Computed values

Fe$_4$Ir (I4/m), under uniaxial strain of +3% in the [110] direction
functional: HSE
mean atomic volume: 13.1 A^3/atom

La3Zn3Si2Ge (R32)
functional: HSEsol
mean atomic volume: 22.3 A^3/atom

CuAu (Pmma)
functional: GGA-PBEsol
mean atomic volume: 14.2 A^3/atom
experiment: CuAu (P4/mmm): volume 14.39 Å³/atom (diffraction)

GaAlP$_2$ (P2$_1$/m)
functional: PET-MAD-S 1.6+D3(BJ) (machine-learned potential)
mean atomic volume: 20.4 A^3/atom

CdBe4S2Se3 (Imm2), +1.5% uniaxial strain along [010]
functional: PET-OMat-S (machine-learned potential)
mean atomic volume: 18.3 A^3/atom

MgZnS$_2$ (I-42d), external pressure of 4 GPa
functional: GGA-PBEsol
mean atomic volume: 19.8 A^3/atom

Mg$_2$OS (Cm)
functional: r²SCAN
mean atomic volume: 16.1 A^3/atom

In$_3$AlP$_4$ (P3m1)
functional: r²SCAN
mean atomic volume: 24.4 A^3/atom